DFT results

NaLiV2O6 (C2/c, no. 15) was studied in DFT-PBEsol, where its theoretical lowest direct band-gap energy E_dir equals 3.152 eV. Within HSE06@PBE, Ga4N3P (Imm2, no. 44) is found to have a theoretical lowest direct band-gap energy E_dir of 1.046 eV. Within DFT-r2SCAN, MgSc2SiO6 (P-6m2) (on the lattice of MgIn2SiO6) is found to have a theoretical lowest direct band-gap energy E_dir of 2.357 eV. HgBe3S2Se2 (Pmm2, no. 25) was studied in HSE06@PBE, where its theoretical lowest direct band-gap energy E_dir equals 2.404 eV. Within DFT-PBE, Ca4SbB3O10 (Cm, no. 8) is found to have a theoretical lowest direct band-gap energy E_dir of 3.698 eV. hexagonal La2O2S (+1.2% uniaxial strain along [0001]) was studied in HSE06@PBE, where its theoretical lowest direct band-gap energy E_dir equals 4.761 eV. Within HSE06@PBE, LaYO3 (P3m1) (+1.2% uniaxial strain along [1-100]) is found to have a theoretical lowest direct band-gap energy E_dir of 6.316 eV. In the lab, Bi2S3 (Pnma) shows a smallest direct gap of 1.7 eV (electrodeposited film). Bi2S3 (R-3m, no. 166) (-1.5% biaxial strain in the (0001) plane) was studied in GW (G0W0 from PBE), where its theoretical lowest direct band-gap energy E_dir equals 1.188 eV. As measured, unstrained HfO2 (monoclinic, P21/c) has a smallest direct gap of 5.61 eV (powder, 300 K, diffuse reflectance). Within DFT-PBEsol, HfO2 (Pca21, no. 29) (-1.2% biaxial strain in the (001) plane) is found to have a theoretical lowest direct band-gap energy E_dir of 4.591 eV. Ge3SiO8 (C2/m, no. 12) (-2.4% uniaxial strain along [100], other dimensions held) was studied in DFT-PBE, where its theoretical lowest direct band-gap energy E_dir equals 2.675 eV. When unstrained CdS (P63mc) is measured, the band gap is 2.42 eV. Within DFT-HSE06, wurtzite CdS (P63mc) (+1.6% biaxial strain in the (0001) plane, other dimensions held) is found to have a theoretical lowest direct band-gap energy E_dir of 1.850 eV. Within WC, TaVO5 (P21/m, no. 11) (-3% uniaxial strain along [100]) is found to have a theoretical lowest direct band-gap energy E_dir of 1.710 eV. Within DFT-r2SCAN, In2Ga3AlSb6 (P3m1) (remark: doubtful: the gap is so narrow that the bands may be crossed or inverted) is found to have a theoretical lowest direct band-gap energy E_dir of 0.028 eV. Li3As (P6/mmm, no. 191) was studied in DFT-PBE, where its theoretical lowest direct band-gap energy E_dir equals 1.194 eV. Within HSE06@PBE, Pb6Zn2S3Se5 (Pm, no. 6) is found to have a theoretical lowest direct band-gap energy E_dir of 1.077 eV. Ca2RuH6 (Fm-3m, no. 225) was studied in GW (G0W0 from PBE), where its theoretical lowest direct band-gap energy E_dir equals 3.862 eV.